{"compound": "Co2 Ir1 Ta1", "space_group": "P4/mmm, no. 123", "method": "revPBE", "calculated band gap [eV]": 0.0}
{"compound": "WMoO6", "space_group": "Cmmm", "system": "at 5 GPa", "method": "GGA-PBEsol", "calculated band gap [eV]": 0.3}
{"compound": "Hf1 K1 La1 O6 Ti1", "space_group": "F-43m, no. 216", "method": "r²SCAN", "calculated band gap [eV]": 2.9}
{"compound": "indium monofluoride", "space_group": "Fm-3m, no. 225", "method": "r2SCAN+rVV10", "calculated band gap [eV]": 1.0}
{"compound": "2H-tungsten diselenide", "space_group": "P63/mmc, no. 194", "method": "HSE06@PBE", "calculated band gap [eV]": 1.3, "measured": "band gap 1.2 eV (2H)"}
{"compound": "Pb2ZnSe3", "space_group": "P3m1", "method": "HSE06@PBE", "calculated band gap [eV]": 1.1}
{"compound": "Sn2GeTe3", "space_group": "P-3m1", "system": "+2% uniaxial strain along [0001]", "method": "GGA-PBEsol", "calculated band gap [eV]": 0.0}
{"compound": "Zn2SSe", "space_group": "P3m1", "method": "PW91", "calculated band gap [eV]": 1.5}
{"compound": "CsW2N6", "space_group": "Fd-3m", "system": "on the lattice of CsW2O6", "method": "GGA-PBE", "calculated band gap [eV]": 0.0}
{"compound": "cubic double perovskite Ba2CaMoO6", "system": "+1.5% (001) biaxial strain", "method": "SCAN", "calculated band gap [eV]": 2.4}
{"compound": "C1 Mo1 N2 Ti2", "space_group": "P-3m1, no. 164", "method": "GGA-PBEsol", "calculated band gap [eV]": 0.0}
{"compound": "rock-salt beryllium oxide", "method": "GW (G0W0@PBE)", "calculated band gap [eV]": 10.9, "measured": "BeO (P63mc): band gap 10.6 eV"}
{"compound": "Ge1 Si2", "space_group": "P3m1, no. 156", "system": "-1% uniaxial deformation along [0001]", "method": "r2SCANh", "calculated band gap [eV]": 1.1}
{"compound": "GaAlBN3", "space_group": "Cmcm", "method": "rev-vdW-DF2", "calculated band gap [eV]": 2.4}
{"compound": "Si5 Sn1", "space_group": "P3m1, no. 156", "method": "GW (G0W0@PBE)", "calculated band gap [eV]": 0.5}
{"compound": "W2Mo2Se3Te5", "space_group": "Pm", "method": "r2SCAN+D3(BJ)", "calculated band gap [eV]": 0.0}
{"compound": "B1 Ga1 O2 Te1", "space_group": "Cc, no. 9", "method": "rSCAN", "calculated band gap [eV]": 1.3}
{"compound": "zirconium germanate", "space_group": "Cmmm, no. 65", "method": "HSE06@PBE", "calculated band gap [eV]": 3.1}
{"compound": "Al3 As2 P1", "space_group": "Imm2, no. 44", "method": "PW91", "calculated band gap [eV]": 1.5}
{"compound": "Al2 As1 P1", "space_group": "R3m, no. 160", "system": "-0.5% (0001) biaxial strain", "method": "HSE06@PBE", "calculated band gap [eV]": 2.0}
{"compound": "Mo1 V2", "space_group": "Fd-3m, no. 227", "method": "vdW-DF-cx", "calculated band gap [eV]": 0.0}
{"compound": "Ge2 La1 Rh2", "space_group": "I4/mmm, no. 139", "method": "LDA", "calculated band gap [eV]": 0.0}
{"compound": "Nb2 P5", "space_group": "Pnma, no. 62", "system": "+0.5% (001) biaxial strain", "method": "GGA-PBE", "calculated band gap [eV]": 0.0, "measured": "unstrained Nb2 P5 (Pnma): band gap 0 eV (a metal, no gap)"}
{"compound": "LaSbIn2O6", "space_group": "P-3m1", "system": "at 6 GPa", "method": "HSE06@PBE", "calculated band gap [eV]": 1.6}